DFT (PBEsol) predicts that Co21NiPt2 (No. 71) (at 1.5 gigapascals) has a DOS within ~0.4 eV of E_F of 1.136 states/eV per atom, a spin polarisation near the Fermi level of -60.15 % and a maximum local spin moment of 1.741 μ_B.

TASK predicts that YCr2AlO6 (No. 146) (remark: doubtful) has a reciprocal of the direction-averaged inverse hole effective mass of 5.169 m₀.

DFT (PBEsol) gives LiAg4Zn4 (No. 139) a min. optical phonon freq. at Γ (imag. as negative) of 84.90 cm-1.

SevenNet-l3i5 (machine-learned potential) gives KCoF3 (No. 123) ([001] axis strained uniaxially by +0.75%) a cell volume per atom of 13.8 A^3/atom. In the lab, unstrained KCoF3 (Pm-3m) shows a volume of 13.49 Å³/atom (diffraction).

AM05 gives Ni2B (No. 140) a cell volume per atom of 8.5 A^3/atom. In experiments on it, the volume is 8.82 Å³/atom (diffraction).

hybrid DFT (HSE06) gives CoC4N2H4Br2 (No. 65) a calculated E_g of 2.42 eV.

SevenNet-0 (machine-learned potential) predicts that MnAu2 (No. 12) (remark: doubtful: it relaxed to a cell whose proportions differ from the given one's by over 8%) has a ΔE_f of -0.06 eV/atom.

DFT (LDA) gives NbPd3Ge2 (No. 194) (at the lattice parameters of NbNi3Ge2) a DOS within ~0.4 eV of E_F of 0.583 states/eV per atom.

DFT (r2SCAN) predicts that Sc3Ir2Cd3 (No. 189) has an elastic constant C33 of 159.0 GPa, an elastic constant C44 of 43.15 GPa, a Voigt-Reuss-Hill Poisson ratio ν_VRH of 0.327, a polycrystalline longitudinal elastic wave velocity v_l of 4.197 km/s, a v_t (polycrystal) of 2.130 km/s and a θ_D from the mean sound velocity of 264.5 K.

DFT (r2SCAN) gives Ca2Hf2S3O3 (Fmm2) (remark: doubtful) a reciprocal of the direction-averaged inverse hole effective mass of 0.780 m₀.

DFT (PBEsol) gives D03 Fe3Ge (under uniaxial strain of +1.5% in the [111] direction, other dimensions fixed) a mean nearest-neighbor separation of 2.444 Å, a shortest Ge–neighbor distance in the first coordination shell of 2.444 Å and a distance from Ge to its farthest first-shell neighbor of 2.477 Å.

PBEsol+DMFT predicts that Mn2CoGe (No. 123) (under biaxial strain of -1.5% in the (001) plane) has a maximum long-time d-shell magnetic moment in the paramagnetic phase of 2.282 μ_B and a largest instantaneous d-shell magnetic moment of 2.803 μ_B.